With rev-vdW-DF2, we obtain for silicon monophosphide (space group R-3m, no. 166) (1.5 GPa) (remark: doubtful: the gap is so narrow that the bands may be crossed or inverted) a computed energy gap of 0.04 eV. In experiments on SiP (Cmc21) at ambient pressure, the band gap is 1.71 eV.

With r²SCAN, we obtain for Ba3Mg2Cu2P4 (space group P-3m1, no. 164) (remark: without LO-TO splitting) a highest Γ-point phonon frequency of 346 cm^-1.

With SevenNet-l3i5 (machine-learned potential), we obtain for Cu2Ga2Se3Te (space group C2) (+2.4% shear strain between [100] and [010]) (remark: without LO-TO splitting) a highest Γ-point phonon frequency of 226 cm^-1.

With HSE06, we obtain for BaGaAlSe4 (space group P4/nbm, no. 125) ((001) in-plane biaxial strain of -1.5%) (remark: without LO-TO splitting) a highest Γ-point phonon frequency of 402 cm^-1.

Calculations on PbAt2 (space group P6_3mc, no. 186) (+1.2% [11-20] uniaxial strain) with r²SCAN+rVV10 yield a lowest zone-center optical phonon frequency (negative if imaginary) of 13.45 cm^-1.

Calculations on Al3As2Sb (space group I-4m2, no. 119) ((001) in-plane biaxial strain of -3%) with PET-OMat-S (machine-learned potential) yield a total energy per atom referenced to zero strain of 14.45 meV/atom and a mean in-plane stress σ∥ (positive = tensile) of -3.114 GPa.

With PBEsol, we obtain for ordered Sr0.75Ca0.25Hg2 (space group Cm, no. 8) a V/N of 26.6 Å³/atom.

With r²SCAN, we obtain for NaCaLaF6 (space group P3, no. 143) ((0001) in-plane biaxial strain of -1%) a strain along the (0001) plane normal of 0.821 %.

Calculations on KAuS2 (space group P4/mbm, no. 127) with PBEsol (remark: without LO-TO splitting) yield a highest Γ-point phonon frequency of 329 cm^-1.

With PBEsol, we obtain for Na2HgS2 (space group I4/mmm, no. 139) an electron effective mass m* of 0.35 m0.

With PBEsol, we obtain for LiNbO3-type zinc metatitanate (space group R3c, no. 161) (+1.6% [1-100] uniaxial strain) a lowest zone-center optical phonon frequency (negative if imaginary) of 119.5 cm^-1, a mean electronic dielectric constant ε∞ of 6.168 and a static refractive index n(0) averaged over directions of 2.483.

Calculations on ordered BaSr0.5Ca3.5Zn (space group I4mm, no. 107) with PET-OMat-S (machine-learned potential) yield a single-crystal elastic constant C44 of 11.36 GPa, a VRH Poisson's ratio of 0.257, an isotropic aggregate VP of 3.338 km s⁻¹, a transverse sound velocity vt of the polycrystalline aggregate of 1.910 km s⁻¹ and an elastic-constant Debye temperature TD of 184.3 K.

With AM05, we obtain for YGaV2O8 (space group I-4, no. 82) (in the YScV2O8 lattice) a computed Eg^dir of 1.722 eV.

Calculations on TiVSi2 (space group Immm, no. 71) with PBEsol yield a ΔEf of -0.50 eV/atom.

Calculations on Nb2VZn (space group P4/mmm) with PET-OMat-S (machine-learned potential) yield a ΔEf of 0.00 eV/atom.

With rSCAN, we obtain for ordered Ca0.25Sr0.75S (space group P4/mmm, no. 123) a ΔEf of -2.44 eV/atom.

Calculations on ordered PbSi1.5Ge0.5C2 (space group R3m, no. 160) (6 GPa) with HSEsol yield a V/N of 14.3 Å³/atom.

Calculations on TiIrCdAl (space group F-43m, no. 216) with PBEsol yield an electron effective mass m* of 1.57 m0.

With r²SCAN, we obtain for Ti2NbSb (space group P4/mmm, no. 123) a resistivity ρ at 300 K of 27.0 μΩ·cm.

With SevenNet-0 (machine-learned potential), we obtain for LaRu2GeP (space group I4mm, no. 107) a GH of 34.64 GPa, an E_VRH of 94.50 GPa, a single-crystal elastic constant C11 of 204.1 GPa, a single-crystal elastic constant C12 of 117.7 GPa, a single-crystal elastic constant C13 of 86.19 GPa and a single-crystal elastic constant C33 of 118.5 GPa.

With MS-PBEl, we obtain for Nb3Cu2 (space group I4/mmm, no. 139) (4 GPa) a computed energy gap of 0.00 eV.

Calculations on SrMgZn2Ga (space group Imm2, no. 44) with HSE06 (remark: doubtful: it includes the strain energy of another functional's geometry) yield a ΔEf of -0.25 eV/atom.

Calculations on Pb3S2I2 (space group C2/m, no. 12) with SCAN+rVV10 yield a V/N of 34.2 Å³/atom.

With HSE06, we obtain for magnesium polonide (space group F-43m, no. 216) a computed energy gap of 1.82 eV.